Simulation summary

MnSb2O6 [P-31m] | r2SCAN+U | volume per atom 12.2 Å3/atom [measured: volume 12.16 Å³/atom (298 K, diffraction)]